Calculated properties

orthorhombic calcium orthogermanate in Ama2 by rigid-ion Morse (force field) => lowest optical phonon frequency at Γ (imaginary shown as negative) 72.90 cm⁻¹
tetragonal LaRuSi3 in I4mm by HSE12s => calculated E_g 0.00 eV; vs measured: band gap 0 eV (a metal, no gap)